[DFT-PBEsol] Ga2S2Se (Imm2, #44), +2.4% (100) biaxial strain (remark: without LO-TO splitting): highest zone-center phonon frequency = 326 cm-1
[TPSS] beta-mercury(II) sulfide (remark: without LO-TO splitting): highest zone-center phonon frequency = 152 cm-1; vs expt.: HgS (F-43m): highest zone-centre phonon = 177 cm⁻¹ (film, optical spectra)
[DFT-PBEsol] CdZnGa4O8 (F-43m, #216) (remark: without LO-TO splitting): highest zone-center phonon frequency = 737 cm-1
[PET-OMat-S (machine-learned potential)] Ag2Y (Fd-3m) (remark: without LO-TO splitting): highest zone-center phonon frequency = 199 cm-1
[DFT-PBEsol] SnSiO4 (Cmmm, #65) (remark: without LO-TO splitting): highest zone-center phonon frequency = 826 cm-1
[PET-OMat-S (machine-learned potential)] LuGaPAs (Pmm2), +1.6% biaxial strain in the (010) plane, other dimensions held (remark: without LO-TO splitting): highest zone-center phonon frequency = 288 cm-1
[PET-MAD-S 1.6 (machine-learned potential)] HfSiC2 (P63mc, #186) (remark: without LO-TO splitting): highest zone-center phonon frequency = 872 cm-1
[PET-OMat-S (machine-learned potential)] TaRhCo2 (P4/mmm, #123) (remark: without LO-TO splitting): highest zone-center phonon frequency = 246 cm-1
[DFT (LDA)] Na2PdC2 (P-3m1, #164), +2.4% (0001) biaxial strain (remark: without LO-TO splitting): highest zone-center phonon frequency = 1890 cm-1; vs expt.: unstrained Na2PdC2 (P-3m1): highest zone-centre phonon = 1862 cm⁻¹ (powder, Raman)
[PET-OMat-S+D3(BJ) (machine-learned potential)] kesterite-type CZGeSe (remark: without LO-TO splitting): highest zone-center phonon frequency = 256 cm-1
[PBE+D3] Sb2STe2 (R3m, #160) (remark: without LO-TO splitting): highest zone-center phonon frequency = 205 cm-1
[DFT-PBE] Sr2MgWO6 (strontium magnesium tungstate) (I4/m, #87), -2% (001) biaxial strain (remark: without LO-TO splitting): highest zone-center phonon frequency = 830 cm-1; vs expt.: unstrained Sr2MgWO6 (I4/m): highest zone-centre phonon = 857 cm⁻¹ (powder, Raman)
[SevenNet-0 (machine-learned potential)] HfTaC (R3m, #160) (remark: without LO-TO splitting): highest zone-center phonon frequency = 573 cm-1
[PET-OMat-S (machine-learned potential)] Zn4Hg2SeSTe4 (C2) (remark: without LO-TO splitting): highest zone-center phonon frequency = 239 cm-1
[EAM (force field)] FeCo5Pt6 (Cmmm, #65) (remark: without LO-TO splitting): highest zone-center phonon frequency = 243 cm-1
[SevenNet-0 (machine-learned potential)] GeSi3 (Imm2, #44) (remark: without LO-TO splitting): highest zone-center phonon frequency = 392 cm-1; vs expt.: Si0.75Ge0.25 (diamond-type random alloy, Fd-3m): highest zone-centre phonon = 502 cm⁻¹ (film, 300 K, Raman scattering)
[SevenNet-l3i5 (machine-learned potential)] TaN (tantalum(III) nitride) (P-6m2, #187), fixed WN cell (remark: without LO-TO splitting): highest zone-center phonon frequency = 544 cm-1
[SevenNet-l3i5 (machine-learned potential)] Li3Bi2PS6 (P-3m1, #164) (remark: without LO-TO splitting): highest zone-center phonon frequency = 425 cm-1
[DFT-PBEsol] LaCaAlTiO6 (F-43m, #216) (remark: without LO-TO splitting): highest zone-center phonon frequency = 841 cm-1
[DFT-PBEsol] CsCl-type AgLi (remark: without LO-TO splitting): highest zone-center phonon frequency = 337 cm-1
[PET-MAD-S 1.6 (machine-learned potential)] La2O3 (lanthanum sesquioxide) (P-3m1, #164), +2.4% (10-10) biaxial strain (remark: without LO-TO splitting): highest zone-center phonon frequency = 432 cm-1; vs expt.: unstrained La2O3 (P-3m1): highest zone-centre phonon = 408 cm⁻¹ (single crystal, Raman spectroscopy)
[PET-MAD-S 1.6 (machine-learned potential)] YGa2Al3N6 (Cm, #8) (remark: without LO-TO splitting): highest zone-center phonon frequency = 818 cm-1
[Stillinger-Weber (force field)] Cd4HgS2Te3 (Cm, #8) (remark: without LO-TO splitting): highest zone-center phonon frequency = 351 cm-1
[PET-OMat-S (machine-learned potential)] Al4Nb3C6 (R-3m, #166) (remark: without LO-TO splitting): highest zone-center phonon frequency = 785 cm-1